First-principles data

SG4 run on (110)-oriented CaNiGa2 surface [Cmcm], t_film = 11.2 Å finished: electronic density of states near the Fermi level (within about 0.2 eV) = 0.520 states/eV per atom
HISS run on Ba3Pd2Cu2 [C2/m] finished: electronic density of states near the Fermi level (within about 0.2 eV) = 0.341 states/eV per atom
DFT (LDA) run on (11-20)-oriented NiCu2Al surface [R3m], t_film = 5.2 Å finished: electronic density of states near the Fermi level (within about 0.2 eV) = 0.552 states/eV per atom
DFT-PBEsol run on CaCuAl [I4/mmm] finished: electronic density of states near the Fermi level (within about 0.2 eV) = 0.363 states/eV per atom, G_Hill = 33.96 GPa, VRH-averaged elastic modulus E = 83.81 GPa, C11 = 111.8 GPa, C12 = 24.64 GPa, C13 = 27.34 GPa
r²SCAN+D3(BJ)-ATM run on Sr2GeAsSb [P-1] finished: electronic density of states near the Fermi level (within about 0.2 eV) = 0.118 states/eV per atom
DFT-PBEsol run on (11-20)-oriented Sr2NiCu3Si2 surface [P3m1], t_film = 6.1 Å finished: electronic density of states near the Fermi level (within about 0.2 eV) = 0.697 states/eV per atom
DFT (LDA) run on (10-10)-oriented Ti6In2N surface [P-3m1], t_film = 5.1 Å finished: electronic density of states near the Fermi level (within about 0.2 eV) = 1.817 states/eV per atom
r²SCAN+SOC run on (110)-oriented AuAg4 surface [I4/mmm], t_film = 6.1 Å (remark: doubtful) finished: electronic density of states near the Fermi level (within about 0.2 eV) = 0.321 states/eV per atom
r²SCAN+rVV10 run on (010)-oriented TaNi4Ga surface [C2/m], t_film = 11.7 Å finished: electronic density of states near the Fermi level (within about 0.2 eV) = 0.659 states/eV per atom
DFT (LDA) run on (100)-oriented Y3Ir surface [Pnma], t_film = 3.6 Å finished: electronic density of states near the Fermi level (within about 0.2 eV) = 1.376 states/eV per atom
BLYP run on Ti4IrCo [P4/mmm] finished: electronic density of states near the Fermi level (within about 0.2 eV) = 0.650 states/eV per atom, degree of spin polarisation around EF = 1.36 %, max. atomic spin moment ms = 0.244 μ_B
HSE06+D3(BJ) run on NbNi2Te2Se [P2_1/m], 2D sheet, N = 2 layers finished: electronic density of states near the Fermi level (within about 0.2 eV) = 0.206 states/eV per atom
DFT-r2SCAN run on YB2C2 [I4/mcm] finished: electronic density of states near the Fermi level (within about 0.2 eV) = 0.159 states/eV per atom
DFT-PBEsol run on (11-20)-oriented SrAu6Si surface [R-3m], t_film = 10.1 Å finished: electronic density of states near the Fermi level (within about 0.2 eV) = 0.299 states/eV per atom
r²SCAN-L run on CoNi2 [P-3m1] finished: electronic density of states near the Fermi level (within about 0.2 eV) = 1.112 states/eV per atom, Fermi velocity averaged over the Fermi surface = 3.250 10⁵ m/s, degree of spin polarisation around EF = -73.73 %, max. atomic spin moment ms = 1.743 μ_B
r²SCAN-L run on Zr3MoC2N2 [Cm] finished: electronic density of states near the Fermi level (within about 0.2 eV) = 0.416 states/eV per atom
WC run on TaRh2Zn [I4/mmm], (100) surface, 6.1 Å film finished: electronic density of states near the Fermi level (within about 0.2 eV) = 1.002 states/eV per atom
r²SCAN+SOC run on YTi2Rh3 [P4/mmm], (110) surface, 8.7 Å film finished: electronic density of states near the Fermi level (within about 0.2 eV) = 0.749 states/eV per atom
mBEEF run on (111)-oriented Co3Ni surface [Pm-3m], t_film = 6.0 Å (remark: doubtful) finished: electronic density of states near the Fermi level (within about 0.2 eV) = 0.734 states/eV per atom, degree of spin polarisation around EF = -77.55 %
DFT-PBEsol run on (100)-oriented AuSnBi2 surface [Pmmn], t_film = 7.8 Å (remark: doubtful) finished: electronic density of states near the Fermi level (within about 0.2 eV) = 0.578 states/eV per atom
optB88-vdW run on (110)-oriented CrIr5 surface [P4/mmm], t_film = 5.7 Å finished: electronic density of states near the Fermi level (within about 0.2 eV) = 1.392 states/eV per atom, degree of spin polarisation around EF = 7.03 %, max. atomic spin moment ms = 2.879 μ_B
DFT-PBEsol run on (100)-oriented In2GaTe3 surface [C2/m], t_film = 12.8 Å finished: electronic density of states near the Fermi level (within about 0.2 eV) = 0.393 states/eV per atom
DFT-HSE06 run on (100)-oriented Pt5Ni4 surface [C2/m], t_film = 8.0 Å finished: electronic density of states near the Fermi level (within about 0.2 eV) = 0.340 states/eV per atom, degree of spin polarisation around EF = -25.25 %, max. atomic spin moment ms = 1.407 μ_B
DFT-r2SCAN run on Ta4FeCo [I422] finished: electronic density of states near the Fermi level (within about 0.2 eV) = 0.944 states/eV per atom
DFT (LDA) run on (001)-oriented BaCuSn2 surface [Cmcm], t_film = 4.6 Å finished: electronic density of states near the Fermi level (within about 0.2 eV) = 0.698 states/eV per atom
r²SCAN+D3(BJ) run on TaTe2 [R3m], 2D sheet, layer count 1 finished: electronic density of states near the Fermi level (within about 0.2 eV) = 0.885 states/eV per atom
DFT-r2SCAN run on (010)-oriented Ba2In2Bi2P surface [C2/m], t_film = 6.5 Å finished: electronic density of states near the Fermi level (within about 0.2 eV) = 0.232 states/eV per atom
DFT-PBEsol run on UCuPO [P4/nmm] finished: electronic density of states near the Fermi level (within about 0.2 eV) = 1.227 states/eV per atom, degree of spin polarisation around EF = 92.21 %, max. atomic spin moment ms = 1.523 μ_B; vs lab value: ordered moment = 2.42 μB (for U, 2 K, neutron powder diffraction)
r²SCAN+D3(BJ)-ATM+SOC run on W5RuIr4 [P4/mmm] finished: electronic density of states near the Fermi level (within about 0.2 eV) = 0.552 states/eV per atom
DFT-HSE06 run on Ni2AgIn2 [P-3m1] finished: electronic density of states near the Fermi level (within about 0.2 eV) = 0.363 states/eV per atom
DFT (LDA) run on GdRuSi [P4/nmm] finished: electronic density of states near the Fermi level (within about 0.2 eV) = 0.839 states/eV per atom, degree of spin polarisation around EF = -20.37 %, max. atomic spin moment ms = 6.977 μ_B
DFT-PBEsol run on (11-20)-oriented CaPdAgZn surface [R3m], t_film = 6.6 Å finished: electronic density of states near the Fermi level (within about 0.2 eV) = 0.388 states/eV per atom